When trigonal LaYO3 (lanthanum yttrium oxide) in P3m1 is calculated with PW91 (remark: doubtful: it includes the strain energy of another functional's geometry), the formation energy is -3.47 eV/atom.

When Zr2WMoS8 in P3m1 (at 1 GPa) is calculated with PBE+D3(BJ), the change in volume is -2.120 %.

When titanium dioxide-II (+0.8% [001] uniaxial strain) is calculated with LAK, the volume is 10.5 Å³/atom. Experimentally, unstrained TiO2 (P42/mnm) has a volume of 10.41 Å³/atom (diffraction).

When rhombohedral vanadium iron silicide V3FeSi4 in R3 (at the lattice parameters of Mn3FeSi4) is calculated with GGA-PBE, the density of states within about 0.2 eV of the Fermi level is 0.611 states/eV per atom.

We ran GGA-PBE on rhombohedral Ag2SeTe in R-3m and found that its formation energy is -0.01 eV/atom.

When monoclinic VB3Si in P21/c is calculated with GGA-PBE, the magnetic moment is 0.00 μB/atom.

We ran GGA-PBE on monoclinic Ni4GeSi3 in Pm (biaxially strained by +1.2% in the (010) plane) and found that its lattice constant a is 5.269 Å, its lattice constant b is 3.350 Å, its lattice constant c is 5.740 Å, its density is 6.419 g/cm³, its mean distance to the nearest neighbour is 2.308 Å and its shortest distance from Ni to its first shell of neighbours is 2.285 Å.

We ran PET-MAD-S 1.6 (machine-learned potential) on tetragonal strontium palladium oxide SrPdO2 in P4/mmm ((100) biaxial strain, ε∥ = +2%, ε⊥ = 0) and found that its energy relative to the unstrained cell is 9.248 meV/atom and its mean in-plane stress, positive in tension is 4.939 GPa.